Simulation summary

Ni₂Ti₂SiGe [P2₁/m], at 12 GPa | PET-OMat-S (machine-learned potential) | atomic volume: 12.7 Å3/atom
ordered Sn₀.₅Ge₀.₅ [C2/m], -1.2% biaxial strain in the (010) plane | GFN1-xTB (tight binding) | atomic volume: 19.3 Å3/atom
SnAg₃ [Fm3̄m] | LAK | atomic volume: 21.0 Å3/atom [lab value: SnAg3 (Pmmn): volume 18.49 Å³/atom (diffraction)]
ordered PbS₀.₂Se₀.₈ [C2/m] | GFN1-xTB (tight binding) | atomic volume: 25.4 Å3/atom
TiTa2Nb4 [C2/m] | PET-OMAD-S (machine-learned potential) | atomic volume: 17.4 Å3/atom
carbon disulphide [Pbcn], at 1.5 GPa | rVV10 | atomic volume: 22.4 Å3/atom
ordered PuAs₀.₇₅P₀.₂₅ [Pm3̄m], +1.5% biaxial strain in the (001) plane | PBEsol | atomic volume: 24.0 Å3/atom
Sn₂NiPd [P4mm] | r²SCAN | atomic volume: 18.0 Å3/atom